Calculated properties

[rVV10] 2H-niobium disulfide: formation energy = -1.17 eV per atom [experiment: NbS2 (phase not stated): formation enthalpy = -356 kJ/mol (298.15 K)]
[DFT (r2SCAN)] BaSrAu2Si2 (P-6m2, #187), 2/2 superlattice: formation energy = -0.69 eV per atom
[DFT (r2SCAN)] Ba3STeSe (P2/c), 2 + 2 superlattice: formation energy = -2.29 eV per atom
[DFT-PBEsol] wurtzite cadmium selenide (P6_3mc, #186): incompressibility = 52 GPa [experiment: bulk modulus = 53.4 GPa]
[LDA (VWN)] Mo2CoNi (I4/mmm, #139): magnetization M = 0.00 μ_B/atom
[DFT-PBEsol] CoNiPt2 (Pmmm, #47), 1/1 superlattice: atomic volume = 12.9 A^3/atom
[TASK] FeWP2 (P6_3/mmc, #194): density of states within about 0.4 eV of the Fermi energy = 0.641 states/eV per atom
[PET-OMat-S (machine-learned potential)] HfZrN2 (P63/mmc): c44 = 161.1 GPa, Poisson's ratio (Hill) = 0.225, v_L (polycrystal) = 6.591 km/s, polycrystalline shear wave velocity = 3.925 km/s, θ_D from elastic constants = 565.6 K
[PBEsol+DMFT] Fe2Pd4CuAg (P4/mmm), 1 + 1 superlattice: largest long-lived d-shell local moment in the paramagnetic state = 2.829 μB, maximum equal-time d-shell moment = 2.966 μB
[hybrid DFT (HSE06)] BaSrMg2P2H2 (P3m1, #156), 2/2 superlattice: crystallographic density D_x = 3.502 g/cc, average distance from each atom to its closest neighbor = 2.245 angstrom, cell parameter a = 4.353 angstrom, c-axis length = 19.51 angstrom, average nearest-neighbor distance around Ba (CN = 3) = 2.551 angstrom, average nearest-neighbor distance around Sr (CN = 3) = 2.529 angstrom
[DFT-PBEsol] W2RhAg (P4/mmm, #123): atomic volume = 15.1 A^3/atom
[MACE-MPA-0+D3(BJ) (machine-learned potential)] Pb2HfZrO6 (Amm2, #38), 2/2 superlattice: atomic volume = 14.7 A^3/atom
[MACE-MPA-0 (machine-learned potential)] CeAuSi (P6_3mc, #186): formation energy = -0.74 eV per atom
[DFT (LDA)] CoNiFe2 (Imm2, #44): density of states within about 0.4 eV of the Fermi energy = 1.465 states/eV per atom, degree of spin polarisation around E_F = 4.94 %, maximum local spin moment = 2.009 μB
[DFT (r2SCAN)] HfNiAuSi2 (I-4m2, #119): calculated VBM–CBM gap = 0.00 eV
[DFT-PBEsol] CaLaTeSe (P4mm, #99), 2/2 superlattice: formation energy = -1.77 eV per atom
[LAK] WIr2Ga (P4/mmm, #123) (remark: doubtful: it includes the strain energy of another functional's geometry): formation energy = -0.41 eV per atom
[DFT-PBEsol] TiCo2AsP (P-3m1, #164), 2/2 superlattice (remark: doubtful: the average over energy may be far from the value at the Fermi level itself, and can even change the other way): density of states within about 0.4 eV of the Fermi energy = 0.789 states/eV per atom
[HSE06+D3(BJ)] ZrTiSe2S2 (P2/m, #10), 2/2 superlattice: calculated VBM–CBM gap = 0.65 eV
[DFT (r2SCAN)] Ta4CoNi (Cmmm, #65), 2/2 superlattice: atomic volume = 15.4 A^3/atom
[DFT (r2SCAN)] HfZrCdC (C2/m, #12), 2/2 superlattice: density of states within about 0.4 eV of the Fermi energy = 0.377 states/eV per atom
[hybrid DFT (HSE06)] CsGdS2 (R-3m, #166): calculated VBM–CBM gap = 2.75 eV
[DFT-PBEsol] NaAgCdS2 (P3m1, #156): formation energy = -0.60 eV per atom
[DFT (r2SCAN)] Mn2Fe4SnSi (P4/mmm, #123), 1/1 superlattice: magnetization M = 1.47 μ_B/atom